Calculated properties

DFT-HSE06 predicts that PtSrH4 (No. 71) (constrained to the CaPtH4 lattice) has a calculated smallest direct gap of 2.648 eV.

DD-RSH-CAM predicts that Ca3SiO5 (P-43m) has a calculated smallest direct gap of 6.730 eV.

HISS predicts that ordered Mg0.25Zn0.25Hg0.5S (No. 8) has a calculated smallest direct gap of 2.041 eV and a hole mass (harmonic mean over directions) of 0.388 m_e.

DFT-HSE06 predicts that BiInRb2Cl6 (No. 146) has a calculated smallest direct gap of 2.693 eV.

r²SCAN0 predicts that Be2Cd2MgTe5 (No. 119) (+3.38% shear deformation between [001] and [110]) has a calculated smallest direct gap of 3.361 eV.

HSEsol predicts that ordered Hf0.5Zr0.5O2 (No. 31) has a calculated smallest direct gap of 4.560 eV.

DFT-HSE06 gives AlSiSe (No. 166) (constrained to the AlSiS lattice) a calculated smallest direct gap of 2.758 eV.

DFT-HSE06 gives hexagonal molybdenum ditelluride a calculated smallest direct gap of 1.421 eV. Experimentally, MoTe2 (P63/mmc) has a smallest direct gap of 1.03 eV (room-temperature photoluminescence).

DD-PBE0 gives N (P63/mmc) (at 0.5 GPa) a calculated smallest direct gap of 14.14 eV. Experimentally, N2 (Pa-3) has an optical gap of 8.5 eV (film, 6 K, VUV absorption).

DFT-PBEsol predicts that In2Sc3N5 (R3m) (on the lattice of Ga2Sc3N5) has a calculated smallest direct gap of 1.830 eV.

DFT-HSE06 predicts that cadmium cyanamide (No. 166) (+1.2% shear deformation between [11-20] and [1-100]) has a calculated smallest direct gap of 3.662 eV, an energy relative to the unstrained cell of 0.176 meV/atom and a shear stress of 0.351 GPa.

OFR2 gives BaRbBO3 (No. 12) a calculated smallest direct gap of 3.487 eV.

PBEsol+D3 gives epsilon-indium monoselenide (under uniaxial strain of -2% in the [0001] direction) a calculated smallest direct gap of 0.151 eV. As measured, unstrained InSe (P-6m2) has a band gap of 1.31 eV (4 K, near-band-edge photoluminescence peak).

DFT-HSE06 predicts that Mg3Ga2O6 (R3m) (on the lattice of Mg3In2O6) has a calculated smallest direct gap of 3.269 eV.

DFT-HSE06 predicts that Al2GaB2N5 (No. 8) has a calculated smallest direct gap of 4.313 eV.

DD-PBE0 predicts that RbCdYBr5Cl (P1) has a calculated smallest direct gap of 6.162 eV.

DD-r²SCANH gives ordered In0.5Al0.5P (No. 115) (external pressure of 1.5 GPa) a calculated smallest direct gap of 2.323 eV. In the lab, In0.5Al0.5P (zincblende random alloy, F-43m) shows a smallest direct gap of 2.6 eV (film, low-temperature optical absorption).

DD-r²SCANH gives ordered Mg0.5Cd0.5S0.25Te0.75 (No. 8) (biaxially strained by -3.6% in the (001) plane, cell otherwise fixed) a calculated smallest direct gap of 2.687 eV.

B1WC predicts that In2CuAsSe2 (No. 119) has a calculated smallest direct gap of 0.261 eV.

MS-B86bl gives Sr2OTe (P4/nmm) a calculated smallest direct gap of 2.389 eV.

r²SCAN+D3(BJ) gives WMo3Se8 (P-6m2) (+1.5% uniaxial strain along [11-20], other dimensions held) a calculated smallest direct gap of 1.299 eV.

HSE06+D3(BJ) gives 1T-titanium(IV) sulfide (No. 164) (+3.6% shear deformation between [1-100] and [11-20]) (remark: doubtful) a calculated smallest direct gap of 0.807 eV.

evGW0@r²SCAN predicts that TaNaN2 (No. 122) has a calculated smallest direct gap of 4.028 eV.

vdW-DF3-opt1 predicts that PbBr2 (Pnma) (on the lattice of PbCl2) has a calculated smallest direct gap of 3.048 eV.